r²SCAN predicts that C$_{2}$Hf$_{2}$N$_{3}$Ti$_{3}$ [Imm2] (biaxially strained by -1% in the (001) plane) has a volume of 11 Å³/atom. GGA-PBE gives Fe6GeSi [P4/mmm] a volume of 12 Å³/atom. GGA-PBE gives HoV$_{6}$Pb$_{4}$Si$_{2}$ (holmium vanadium lead silicide) [P6/mmm] a volume of 18 Å³/atom. GGA-PBE gives HfZrN$_{2}$ (hafnium zirconium nitride) [P4/mmm] (under an applied pressure of 6 GPa) a volume of 12 Å³/atom. vdW-DF-cx gives AsIn$_{2}$Sb [P$\bar{4}$m2] a volume of 32 Å³/atom. r²SCAN gives LiInAuSn [F-43m] a volume of 20 Å³/atom. GGA-PBE gives Ti$_{2}$CoNiGe$_{2}$ (titanium cobalt nickel germanide) [Pmn2$_{1}$] (biaxially strained by -1.2% in the (001) plane) a volume of 14 Å³/atom. GFN1-xTB (tight binding) gives In$_{2}$Ga$_{5}$AlN$_{8}$ (indium gallium aluminum nitride) [Cm] a volume of 14 Å³/atom. BLYP gives Li$_{3}$Ag intermetallic [Fm$\bar{3}$m] (biaxially strained by +0.8% in the (001) plane) a volume of 17 Å³/atom. GGA-PBE predicts that LuNi$_{5}$Sn intermetallic [Pnma] has a volume of 14 Å³/atom. PBE+D3 predicts that LiOH [P4/nmm] has a volume of 8 Å³/atom. As measured, LiOH (P4/nmm) has a volume of 9.08 Å³/atom (diffraction). GGA-PBEsol predicts that AlBiO$_{4}$ (aluminum bismuth oxide) [P6$_{3}$mc] has a volume of 26 Å³/atom. GGA-PBEsol gives SiC [Imm2] a volume of 11 Å³/atom. As measured, SiC (R3m) has a volume of 10.33 Å³/atom (diffraction). GGA-PBE gives PZT 60/40 [R3m] (biaxially strained by -1.2% in the (0001) plane) a volume of 14 Å³/atom. SevenNet-l3i5 (machine-learned potential) predicts that HZO [Cmmm] (biaxially strained by +1.5% in the (001) plane) has a volume of 13 Å³/atom. PET-MAD-S 1.6 (machine-learned potential) gives AgPS2 [R-3] a volume of 21 Å³/atom. LDA predicts that V8CP [P4/mmm] (at 6 GPa) has a volume of 13 Å³/atom. GGA-PBE gives Sn2SbAuTe5 [P3m1] a volume of 31 Å³/atom. MACE-MPA-0 (machine-learned potential) gives SmRu3Si2 [P6/mmm] a volume of 17 Å³/atom. PET-OMat-S (machine-learned potential) predicts that Si2GeO6 [C2] has a volume of 14 Å³/atom. GFN1-xTB (tight binding) gives β-tin germanium [I4$_{1}$/amd] a volume of 19 Å³/atom. In the lab, Ge (Fd-3m) shows a volume of 22.63 Å³/atom (298 K, diffraction). rVV10 predicts that ReCrS$_{4}$ (rhenium chromium sulfide) [P$\bar{6}$m2] has a volume of 17 Å³/atom. CHGNet 0.3.0 (machine-learned potential) gives Li$_{2}$I$_{3}$ (lithium iodide) [R$\bar{3}$c] (under an applied pressure of 8 GPa) a volume of 24 Å³/atom. GGA-PBE predicts that HfZrNb$_{2}$O$_{8}$ (hafnium zirconium niobium oxide) [P2/m] (-1.5% strain applied along the [010] axis) has a volume of 11 Å³/atom. PET-OMAD-S (machine-learned potential) gives NbTiAl$_{10}$ intermetallic [R$\bar{3}$] a volume of 16 Å³/atom. PET-MAD-S 1.6 (machine-learned potential) gives Ti3IrSi4 [Pm] (-2.25% uniaxial strain along [100]) a volume of 14 Å³/atom. MACE-MPA-0 (machine-learned potential) gives kesterite CZTSe a volume of 24 Å³/atom. As measured, Cu2ZnSnSe4 (I-42m) has a volume of 22.93 Å³/atom (diffraction). GGA-PBEsol gives LiVO$_{2}$ (lithium vanadium oxide) [R$\bar{3}$m] a volume of 8 Å³/atom. GGA-PBEsol gives Hf$_{3}$AuZn$_{2}$ intermetallic [P$\bar{3}$m1] a volume of 18 Å³/atom. r²SCAN predicts that Fe2PtPd2Ni3 [Pmm2] has a volume of 13 Å³/atom. SevenNet-l3i5 (machine-learned potential) predicts that sodium iodide [Fm$\bar{3}$m] (under an applied pressure of 1 GPa) has a volume of 33 Å³/atom. Measurements on NaI (Fm-3m) at ambient pressure find a volume of 33.90 Å³/atom (diffraction). PBE+D4 predicts that AgSe (silver selenide) [F$\bar{4}$3m] has a volume of 26 Å³/atom.